Calculated properties

## rhombohedral chromium(III) bromide in R-3
r2SCAN+U+rVV10 results
remark: the highest polar mode's
TO(Γ) frequency: 306 cm-1

## D022 vanadium trialuminide
OFR2 results
mean atomic volume: 14.3 Å³ per atom

## pyrite iron disulphide
RPBE results
mean atomic volume: 13.5 Å³ per atom
expt.: volume = 13.24 Å³/atom (diffraction)

## zinc-blende CdSe in F-43m
revPBE+D3 results
formation enthalpy: -0.51 eV/atom
expt.: CdSe (P63mc): formation enthalpy = -32.6 kcal/mol (300 K)

## Ba2ZnWO6 in Fm-3m
DFT-PBEsol results
cell parameter a: 8.079 Å
expt.: a = 8.116 Å

## rhombohedral indium(III) fluoride in R-3c
DFT-r2SCAN results
formation enthalpy: -2.80 eV/atom
expt.: formation enthalpy = -1189 kJ/mol

## L12 HfRh3
DFT-PBEsol results
P-wave velocity: 5.52 km/s
S-wave velocity VS: 3.06 km/s
θD: 410 K
expt.: Debye temperature = 400 K (calorimetric, annealed 3 h at 1700 C)

## cubic Laves phase cerium dialuminide
r2SCAN0 results
site-resolved spin magnetic moment of Ce: 1.06 μ_B
expt.: ordered moment = 0.89 μB (for Ce, maximum value in modulated-moment structure)

## cubic zinc chromite in Fd-3m
PBE0 results
remark: the highest polar mode's
TO(Γ) frequency: 611 cm-1

## orthorhombic CsErZnTe3 in Cmcm
DFT-PBEsol results
formation enthalpy: -1.07 eV/atom

## monoclinic diantimony pentoxide in C2/c
BEEF-vdW, with its ensemble's spread results
formation enthalpy: -1.18 eV/atom
expt.: formation enthalpy = -230 kcal/mol (298 K)

## iridarsenite (IrAs2) in P21/c
HSE06+D3 results
cell parameter a: 5.977 Å
cell parameter along the b axis: 6.012 Å
lattice constant c: 6.093 Å
β angle: 113.27 deg
expt.: a = 6.055, b = 6.072, c = 6.159 Å (powder, on the paper's own axes)

## cubic boron monoarsenide in F-43m
vdW-DF3-opt2 results
C33: 270 GPa
C44: 146 GPa
C66: 146 GPa
expt.: C44 = 149 GPa (cubic, single crystal, 298 K)

## diaspore (aluminum oxide hydroxide)
DFT-r2SCAN results
formation enthalpy: -2.50 eV/atom
expt.: formation enthalpy = -1998.9 kJ/mol for Al2O3(H2O) (diaspore, 298 K)

## InVO4 in Cmcm
B3LYP results
polycrystalline shear modulus G: 45.0 GPa
E_iso: 115 GPa
Poisson's ratio of a randomly oriented polycrystal: 0.278
C11: 209 GPa
C12: 68.8 GPa
C13: 70.5 GPa

## cubic BST 50/50 in Fm-3m
DFT (LDA) results
cell parameter a: 7.793 Å

## bixbyite In2O3 in Ia-3
optB86b-vdW results
bulk modulus B0: 153 GPa
expt.: bulk modulus = 194.24 GPa (cubic)

## Ruddlesden-Popper Ba2ZrS4, geometry optimized at the r²SCAN+rVV10 level
G0W0 from r2SCAN results
theoretical minimum direct band gap: 1.96 eV

## orthorhombic barium diiodide
r2SCANh results
mean atomic volume: 43.1 Å³ per atom
expt.: volume = 42.18 Å³/atom (diffraction)

## trigonal Rb3Sb2Br9 in P-3m1
vdW-DF-cx results
theoretical electronic band gap: 1.77 eV
expt.: optical gap = 2.48 eV (at an unstated temperature)

## YNiSi3 in Cmmm
PBE+D3 results
cell parameter a: 3.890 Å
cell parameter along the b axis: 20.874 Å
lattice constant c: 3.907 Å
expt.: a = 3.93, b = 21.021, c = 3.96 Å (single crystal, single-crystal X-ray diffraction, on the paper's own axes)

## CaTi2O4-type magnesium chromite
DFT-PBEsol results
remark: in its own antiferromagnetic order
net magnetization: 0.00 μB per atom

## antifluorite lithium sulphide
LAK results
theoretical minimum direct band gap: 5.49 eV

## jalpaite Ag3CuS2
revPBE results
theoretical minimum direct band gap: 0.28 eV
expt.: band gap = 1.05 eV (tetragonal, 298 K, direct, approximate value)